Cd2P3I (C2/c): theory against experiment

### Band gap
| source | value | notes |
|---|---|---|
| HSE06@PBE | 1.71 eV | calculated |
| revPBE | 1.08 eV | calculated |
| SCAN | 1.47 eV | calculated |
| HSEsol | 1.73 eV | calculated |
| hybrid DFT (HSE06) | 1.80 eV | calculated |
| r²SCAN+rVV10 | 1.40 eV | calculated |
| DFT (PBE) | 1.07 eV | calculated |
| HSE03 | 1.60 eV | calculated |
| DFT (r2SCAN) | 1.41 eV | calculated |
| PBE0@PBE | 2.44 eV | calculated |
| BEEF-vdW | 1.18 eV | calculated |
| DFT (PBEsol) | 1.05 eV | calculated |
| optB86b-vdW | 1.06 eV | calculated |
| r²SCAN+D4 | 1.42 eV | calculated |
| experiment | 1.74 eV | powder |